CsAu3S2 (space group P-3m1) by SCAN => volume 29 Å³ per atom; vs measured: volume = 28.11 Å³/atom (diffraction)
rhombohedral ordered Mg0.5Zn0.5O (space group #166) by DFT-PBEsol => volume 10 Å³ per atom
B1 LaTe by DFT (LDA) => volume 32 Å³ per atom; vs measured: volume = 33.11 Å³/atom (diffraction)
2H-ZnS by DFT (r2SCAN) => volume 20 Å³ per atom; vs measured: volume = 19.81 Å³/atom (diffraction)